Ge2SiSn [P-4m2, tetragonal], -2.25% equibiaxial strain in (001), other strain components zero by HSE06 => calculated electronic band gap 0.7 eV
YSc2Al3N6 [P-3m1] by PBEsol => calculated electronic band gap 0.0 eV
CaGe2O5 [P-1], -1% biaxial strain in the (100) plane by HISS => calculated electronic band gap 6.1 eV
CuFr5O2Te [P4/mmm, tetragonal], -3% biaxial strain parallel to (110) by HISS => calculated electronic band gap 2.0 eV
CdGaSbSe [R3m, rhombohedral], -3% equibiaxial strain in (0001), other strain components zero by MS-PBEl => calculated electronic band gap 0.4 eV
cubic strontium titanate by SCAN+rVV10 => calculated electronic band gap 2.3 eV [experiment: band gap = 3.2 eV (298 K)]
TiW2Ga [P4/mmm] by HSE06 => calculated electronic band gap 0.0 eV
Cd2Se3Zn [P3m1, trigonal], constrained to the Cd2ZnS3 lattice by HSE06 => calculated electronic band gap 2.0 eV [experiment: unstrained Cd2Se3Zn (alloy, P63mc): band gap = 1.99 eV (295 K, photoluminescence)]
InPPd5 [P4/mmm, tetragonal] by HSE12+SOC => calculated electronic band gap 0.0 eV
As2Mg [I4_122, tetragonal] by HSE12s => calculated electronic band gap 1.5 eV
CoH6Sc [R-3m, rhombohedral] by HSE06 => calculated electronic band gap 1.3 eV
PtRh3 [I4/mmm, tetragonal] by HSE06 => calculated electronic band gap 0.0 eV
chalcopyrite Sb2SiZn by HSE06 => calculated electronic band gap 1.2 eV
N4TaTiV2 [Pmm2, orthorhombic] by HSE12s => calculated electronic band gap 0.0 eV
CaCl2I2Rb2 [I4/mmm, tetragonal] by HSE06 => calculated electronic band gap 5.2 eV
SeTeTi3 [Cmcm, orthorhombic] by rVV10 => calculated electronic band gap 0.0 eV